At the HISS+SOC level, HgIn2PbBr4 (space group C2/m) shows a calculated smallest direct gap of 2.111 eV. According to MACE-MPA-0 (machine-learned potential), strontium zinc oxide (SrZnO2) (space group #152) has a B_0 of 88 GPa. At the r2SCAN level, SnAgSb (space group P4/nmm) shows a volume per atom of 25.3 Å3/atom. According to r2SCAN+rVV10, In4BAs2PSb2 (space group Cm) has a formation enthalpy of -0.11 eV per atom. At the LDA level, MgCu2SiTe4 (space group I-42m) shows a harmonic mean of the directional hole effective masses of 0.192 m₀. According to HLE17, intermetallic TaW (space group #35) has an electronic density of states near the Fermi level (within about 0.2 eV) of 0.747 states/eV per atom. According to PBEsol, CsAlTe2 (cesium aluminum telluride) (space group #140) has a formation enthalpy of -0.78 eV per atom. According to r2SCAN, Mo3NbCN3 (space group #156) has a mass density of 8.765 g/cm^3, a mean NN distance of 2.182 Å, an a-axis lattice constant of 2.891 Å, a unit-cell edge length c of 11.38 Å and a mean distance between the niobium site and the 6 closest atoms of 2.196 Å. At the PET-OMat-S (machine-learned potential) level, intermetallic CaCuGaAl2 (space group #107) shows a formation enthalpy of -0.38 eV per atom. According to WC, intermetallic Pt4GaSn (space group #123) has a volume per atom of 17.8 Å3/atom. According to PET-MAD-S 1.6 (machine-learned potential), Ta2PdRu5Si4 (space group I4/mmm) has a formation enthalpy of -0.53 eV per atom. According to PBEsol, HfAs (hafnium arsenide) (space group #160) has a volume per atom of 19.3 Å3/atom. At the PBEsol level, lead titanate (PbTiO3) (space group #11) (biaxially strained by +1.5% in the (100) plane) shows a calculated smallest direct gap of 3.020 eV. At the PET-OMAD-S (machine-learned potential) level, Ti4GaSn (space group P-6m2) shows a formation enthalpy of -0.40 eV per atom. At the r2SCAN level, Ga3NAs2 (space group #119) (biaxially strained by +0.5% in the (001) plane) shows an energy relative to the unstrained structure of 0.458 meV per atom and an average in-plane stress (σ_xx + σ_yy)/2 (tensile > 0) of 0.787 GPa. At the PBEsol level, Sr2HfAlO6 (space group Fm-3m) shows an electronic density of states near the Fermi level (within about 0.2 eV) of 0.479 states/eV per atom, a Voigt–Reuss–Hill shear modulus of 90.74 GPa, a VRH Young's modulus of 229.9 GPa, a C11 of 303.4 GPa, a C12 of 95.08 GPa and a C44 of 82.74 GPa. Experiment gives unstrained AgAlO2 (3-layer polytype, R-3m) a band gap of 3.2 eV (powder, diffuse reflectance). According to r2SCAN0, delafossite AgAlO2 (space group R-3m) (-0.8% biaxial strain in the (0001) plane) has a calculated bandgap of 3.85 eV. According to AM05, CrB-type vanadium monoboride has a lowest Γ-point phonon frequency excluding acoustic modes (imaginary reported as negative) of 297.3 cm⁻¹. According to r2SCAN, barium orthovanadate (Ba3V2O8) (space group #166) (at 8 GPa) (remark: without LO-TO splitting) has a highest phonon wavenumber at q = 0 (without LO–TO splitting) of 903 cm⁻¹. According to PBEsol, Ba4O3 (barium oxide) (space group #215) (biaxially strained by +1.2% in the (111) plane) has an energy relative to the unstrained structure of 1.416 meV per atom and an average in-plane stress (σ_xx + σ_yy)/2 (tensile > 0) of 0.607 GPa. At the HISS level, intermetallic Y2Ru2Ga (space group #71) shows a volume per atom of 19.8 Å3/atom. At the TPSS level, intermetallic Nb4V2Mo3 (space group #164) shows an electronic density of states near the Fermi level (within about 0.2 eV) of 1.002 states/eV per atom. At the PBEsol+D3(BJ) level, LaPO3 (space group #160) (using the LaAsO3 cell parameters) shows a calculated smallest direct gap of 3.056 eV. At the PBEsol level, diyttrium carbide (Y2C) (space group #194) shows a formation enthalpy of -0.30 eV per atom. At the PET-OMat-S (machine-learned potential) level, intermetallic MgZnIn (space group #216) (using the MgAuIn cell parameters) (remark: without LO-TO splitting) shows a highest phonon wavenumber at q = 0 (without LO–TO splitting) of 181 cm⁻¹. According to HSE06, Sr2Ga3Ge (strontium gallium germanide) (space group #25) (using the Sr2Al3Ge cell parameters) has an electronic density of states near the Fermi level (within about 0.2 eV) of 0.238 states/eV per atom. At the HISS level, PbRaSeO6 (space group #149) shows a calculated smallest direct gap of 3.742 eV. According to PBEsol, Si5CGe4 (space group #160) has an electronic density of states near the Fermi level (within about 0.2 eV) of 0.091 states/eV per atom. According to r2SCAN+D3(BJ), germanium disulfide (GeS2) (space group #14) (using the SiS2 cell parameters) (remark: without LO-TO splitting) has a highest phonon wavenumber at q = 0 (without LO–TO splitting) of 441 cm⁻¹. According to LDA, Ge5C3 (space group Cm) has a volume per atom of 13.8 Å3/atom. According to PBEsol, InTaSe4 (space group P2/c) (-1% uniaxial strain along [100]) has a calculated bandgap of 0.00 eV. At the CAM-B3LYP level, SrBaCsO6I (space group #146) shows a calculated bandgap of 7.22 eV.